Computed values

Within GGA-PBEsol, rhombohedral AuBrGaN (R3m) is found to have an electronic density of states near the Fermi level (within about 0.2 eV) of 0.366 states/eV per atom.

tetragonal BaNi2P2 (I4/mmm) ((001)-plane biaxial strain: -2%) was studied in r²SCAN, where its electronic density of states near the Fermi level (within about 0.2 eV) equals 0.711 states/eV per atom.

Within r²SCAN, an atomically thin sheet of GeSb2Se2Te2 (+2% in-plane uniaxial strain perpendicular to the shortest lattice vector) is found to have a computed direct gap Eg,dir of 0.569 eV.

Within r²SCAN, In3PAs2 (P3m1) is found to have a formation energy of -0.38 eV/atom.

Within GGA-PBE, tetragonal Ba2O9PbSn3 (P4/mmm) (under an applied pressure of 10 GPa) (remark: doubtful) is found to have a hole conductivity effective mass (directional harmonic mean) of 1.436 m_0.

tetragonal MnO (P4_2/mmc) was studied in GGA-PBEsol (remark: not the ground state), where its mean carrier speed at the Fermi energy equals 2.530 10⁵ m/s and its maximum site-projected spin moment equals 2.697 μB. In the lab, MnO (Fm-3m) shows an ordered moment of 4.79 μB (for Mn).

Within GGA-PBEsol, tetragonal Be12Co (I4/mmm) ((001)-plane biaxial strain: -1.5%) is found to have a cell length a of 7.021 Å, a cell length c of 4.081 Å, a calculated density of 2.759 g cm⁻³, an average nearest-neighbor distance ⟨dNN⟩ of 2.100 Å, a minimum distance from Be to its nearest neighbors of 2.040 Å and a d_max from Be to its first coordination shell of 2.561 Å. In experiments on unstrained Be12Co (I4/mmm), the density is 2.493 g/cm³ (X-ray density). In experiments on unstrained Be12Co (ThMn12 type, I4/mmm), a = 7.237, c = 4.249 Å.

tetragonal Cl4HgMg (P-4m2) was studied in LDA+SOC (remark: doubtful: it includes the strain energy of another functional's geometry), where its formation energy equals -1.31 eV/atom.

tetragonal CCrNbSi (P4/mmm) was studied in MACE-MPA-0 (machine-learned potential), where its V/N equals 12.5 A^3/atom.

Within r²SCAN, trigonal AlAs3GaIn (P3m1) is found to have a bulk modulus K of 68 GPa.

ZrGeSi4N8 (Pm) was studied in PET-OMat-S (machine-learned potential), where its V/N equals 12.0 A^3/atom.

Within vdW-DF-cx, orthorhombic AlBa4FeNb2O12 (Amm2) (+4.5% strain along the [010] axis, no transverse cell relaxation) is found to have a maximum site-projected spin moment of 3.900 μB.

hexagonal NbSi2 (P6/mmm) was studied in r²SCAN+rVV10, where its computed band-gap energy equals 0.00 eV. In the lab, NbSi2 (P6222) shows a band gap of 0 eV (a metal, no gap).

hexagonal MoN2V (P6_3/mmc) was studied in PET-OMat-S (machine-learned potential), where its V/N equals 9.3 A^3/atom.

Within GGA-PBEsol, orthorhombic NbO10Ta3 (Pmm2) ((001)-plane biaxial strain: +1.5%) is found to have a conduction-band effective mass of 0.56 m_0.

hexagonal MoSeTe (P-6m2) ([11-20]–[1-100] shear strain: +3.6%) was studied in HSE06@PBE, where its computed direct gap Eg,dir equals 1.086 eV.

cubic ClO4Tl (F-43m) ((110)-plane biaxial strain: +1.5%) was studied in GGA-PBE (remark: doubtful), where its conduction-band effective mass equals 0.79 m_0.

trigonal Cu2Pt (P-3m1) was studied in MACE-MPA-0 (machine-learned potential), where its formation energy equals -0.10 eV/atom.

tetragonal FeLiO4P (I-4) was studied in r²SCAN, where its maximum site-projected spin moment equals 3.571 μB. In experiments on FeLiO4P (olivine, orthorhombic, Pnma), the ordered moment is 4.09 μB (for Fe, quoted from earlier work).

Within PET-OMat-S (machine-learned potential), a sheet of HfZrSe4 (+0.8% biaxial strain in its plane) is found to have an E_strained − E_unstrained of 1.245 meV per atom and a mean normal membrane stress (tension positive) of 0.594 N/m.

Within GGA-PBE, monoclinic C5Hf3Zr2 (C2/m) (under uniaxial strain of -0.8% in the [001] direction) is found to have a cell length a of 10.95 Å, a unit cell dimension b of 3.311 Å, a cell length c of 8.027 Å, a calculated density of 10.18 g cm⁻³, an average nearest-neighbor distance ⟨dNN⟩ of 2.325 Å and a minimum distance from C to its nearest neighbors of 2.321 Å.

Within GGA-PBEsol, monoclinic AlN7Sc6 (C2/m) is found to have a bulk modulus K of 216 GPa.

wurtzite InSb ((0001)-plane biaxial strain: -1.5%) was studied in r²SCAN+rVV10, where its E_strained − E_unstrained equals 5.049 meV per atom and its average in-plane stress (tensile positive) equals -1.565 GPa.

Within GGA-PBE, hexagonal AsBa2Br2Cs (P-6m2) ((0001)-plane biaxial strain: +1.5%) (remark: doubtful) is found to have an average ε∞ of 4.739.